Task: estimate the RPBE result for palladium nickel germanide (PdNiGe2) (Pmn2_1, #31).
Answer: density of electronic states g(E) within roughly 0.2 eV on either side of the Fermi level 0.305 states/eV per atom

Q: What does rev-vdW-DF2 give for an isolated sheet of CoPAs2Cl2 (C2, #5) (1L)?
A: The electron affinity χ is 4.98 eV.

Q: What does vdW-DF-C09 give for a neutral Li interstitial defect in cubic antiperovskite Na3OCl (40-site supercell, all Δμ = 0 relative to the elemental phases) (remark: doubtful: it includes the strain energy of another functional's geometry)?
A: The E_form is 1.90 eV.

Q: What does HSE06@PBE give for Mg2Cd6Se4TeS3 (Cm, #8)?
A: The theoretical bandgap is 1.90 eV.

Task: estimate the PET-OMat-S+D3(BJ) (machine-learned potential) result for a sheet of InSbSeTe2 (R3m) (3 layers).
Answer: cleavage energy 0.50 J/m2

Task: estimate the DFT-PBEsol result for a neutral Sc vacancy defect (6-fold site) in Sr2Sc2CAs2 (P-6m2, #187) (periodic cell with 28 atoms).
Answer: average outward displacement of the defect's nearest neighbors -0.015 angstrom and displacement d_max of the most displaced host atom 0.295 angstrom

Task: estimate the DFT-PBE result for tantalum molybdenum nitride (Ta3Mo3N4) (P4mm, #99).
Answer: heat of formation -0.72 eV/atom

Task: estimate the vdW-DF2 result for a neutral Pt vacancy defect (site 1 of 2) in platinum palladium nickel silicide (PtPd2NiSi4) (Pm, #6) (32-site supercell, all Δμ = 0 relative to the elemental phases) (remark: doubtful: it includes the strain energy of another functional's geometry).
Answer: E_form 0.63 eV

When PbSnS2 (teallite, Pnma) is measured, the density is 6.501 g/cm³.
Task: estimate the DFT-PBE result for PbSnS2 (R-3m).
Answer: cell length a 4.192 angstrom, c 20.53 angstrom, calculated density 6.216 g cm⁻³, mean nearest-neighbor separation 2.948 angstrom and shortest interatomic contact 2.932 angstrom

Q: What does DFT-PBEsol give for neutral antisite Br on the Cl sublattice (site 2 of 2) in ordered CsCl0.6Br0.4 (Cmmm, #65) (periodic cell with 30 atoms)?
A: The theoretical maximum gap around the Fermi energy is 4.685 eV and the theoretical energy of the lowest unoccupied state relative to the highest occupied state is 4.685 eV.

Q: What does DFT-r2SCAN give for chalcopyrite silver gallium diselenide(110) surface (film thickness 8.4 Å)?
A: The E_vac − E_VBM is 5.90 eV.

Q: What does DFT-PBE give for neutral interstitial Ge in PbSiGe2 (R3m, #160) (28-site supercell, all Δμ = 0 relative to the elemental phases)?
A: The E_form is 1.25 eV.

Q: What does SevenNet-0 (machine-learned potential) give for F substituting for O in a sheet of YOI (yttrium oxide iodide) (1/8 substitution)?
A: The energy of substitution is 0.56 eV.

Task: estimate the DFT-PBE result for ordered Hf0.5Zr0.5N (P4/mmm, #123).
Answer: density of electronic states g(E) within roughly 0.2 eV on either side of the Fermi level 0.303 states/eV per atom and mean Fermi velocity ⟨vF⟩ 10.21 10⁵ m/s

Q: What does DFT-PBEsol give for a neutral H interstitial defect in calcium nickel zinc phosphide (CaNiZnP2) (I-4m2, #119) (25-site supercell, all Δμ = 0 relative to the elemental phases)?
A: The E_form is 0.64 eV.

Q: What does SevenNet-l3i5 (machine-learned potential) give for a neutral O interstitial defect in dhcp copper (36-site supercell, all Δμ = 0 relative to the elemental phases)?
A: The E_form is 0.22 eV.

Q: What does DFT-r2SCAN give for Se substituting for P in ordered Al0.5Ga0.5P (P-4m2, #115) (1/16 substitution) (remark: doubtful: it includes the strain energy of another functional's geometry)?
A: The energy of substitution is 0.84 eV.

Q: What does DFT-r2SCAN give for the (110) surface of zinc-blende BP (F-43m) (16.0 Å film)?
A: The E_vac − E_VBM is 5.68 eV.

Task: estimate the DFT-r2SCAN result for Pd3Cu3In2 intermetallic (Pmm2, #25).
Answer: cell length a 3.828 angstrom, lattice constant b 4.000 angstrom and c 7.838 angstrom

Task: estimate the DFT-PBE result for the (001) surface plane of molybdenum iron boride (MoFe2B4) (Immm, #71) (film thickness 6.3 Å).
Answer: magnetization M 0.49 μ_B/atom

Q: What does HSE06@PBE give for a (010) film of BaSnS2 (about 12 Å thick)?
A: The E_vac − E_VBM is 4.11 eV.

Q: What does DFT-r2SCAN give for lutetium yttrium oxide (LuYO3) (Cm, #8)?
A: The effective mass of electrons is 1.12 m0.

Task: estimate the DFT-PBE result for La2HfZrO7 (Imma).
Answer: mean atomic volume 14.5 Å³/atom

Q: What does DFT-PBE give for TiSiO4 (Cmmm)?
A: The cell length a is 6.283 angstrom, the lattice constant b is 6.350 angstrom, the c is 2.801 angstrom, the calculated density is 4.158 g cm⁻³, the mean nearest-neighbor separation is 1.838 angstrom and the shortest interatomic contact is 1.818 angstrom.

Q: What does DFT-r2SCAN give for HgZnS2 (R3m)?
A: The theoretical maximum gap around the Fermi energy is 0.777 eV and the theoretical energy of the lowest unoccupied state relative to the highest occupied state is 0.777 eV.

Experimentally, Pb (Fm-3m) has a work function of 4 eV (photoelectric).
Task: estimate the DFT-r2SCAN result for hcp elemental lead(0001) surface (P6_3/mmc, #194) (film thickness 8.7 Å).
Answer: work function φ 4.10 eV

Q: What does DFT-PBEsol give for the (11-20) surface of ZrMoP2 (P-6m2) (8.2 Å film)?
A: The E_surf is 2.31 J/m2.

Q: What does DFT (LDA) give for an isolated sheet of BiSbSe3 (R3m, #160) (3L)?
A: The E_vac − E_VBM is 5.38 eV.

Measurements on Bi (A7, R-3m) find a work function of 4.36 eV (photoelectric).
Q: What does DFT-PBEsol give for rhombohedral elemental bismuth(10-11) surface (R-3m, #166) (film thickness 11.1 Å) (remark: doubtful)?
A: The work function φ is 4.34 eV.

Task: estimate the r2SCAN+SOC result for GeSb2Se2Te2 (R-3m).
Answer: theoretical bandgap 0.00 eV

Task: estimate the HSE06@PBE result for the (110) surface of zinc-blende SiGe (F-43m) (5.9 Å film, hydrogen-capped).
Answer: theoretical minimum direct band gap 2.167 eV

As measured, AlIn3P4 (alloy, P63mc) has a band gap of 2.05 eV (nanostructure, 300 K, cathodoluminescence).
Q: What does mBJ give for AlIn3P4 (P-43m)?
A: The theoretical maximum gap around the Fermi energy is 2.105 eV and the theoretical energy of the lowest unoccupied state relative to the highest occupied state is 2.105 eV.